Simulation summary

Compound; Space group; Case; Theory; Volume [A^3/atom]; experiment
SiGe5Sb8; #6; -; PBEsol; 32.4; -
Ta5CO4; #166; at p = 3 GPa; PBEsol; 10.8; -
Sr2LaTaO6; P4/mmm; -; PW91; 16.5; -
Al-W compound AlW3; #225; -; PBEsol; 15.3; -
alpha-V2O5; #59; biaxially strained by +3% in the (100) plane; PBE; 13.8; unstrained V2O5 (Pmmn): volume 12.91 Å³/atom (diffraction)
Si7C3Ge4; #160; biaxially strained by -3% in the (0001) plane; PET-OMat-S (machine-learned potential); 15.8; -
gold silver antimonide (AuAg2Sb3); #42; -; PBEsol; 21.8; -
zinc-blende CuCl; -; -; r2SCAN; 19.2; volume 19.90 Å³/atom (diffraction)
CoRh2CuAl8; Cmmm; -; PBE; 16.4; -
lanthanum iron zirconium oxide (La3Fe5ZrO14); #150; -; PBE+U; 13.9; -
magnesium zinc oxide (MgZnO2); #115; biaxially strained by +1.2% in the (001) plane; optB88-vdW; 12.3; -
Cu8O2SeS; #216; biaxially strained by -1% in the (001) plane; PBEsol; 16.3; -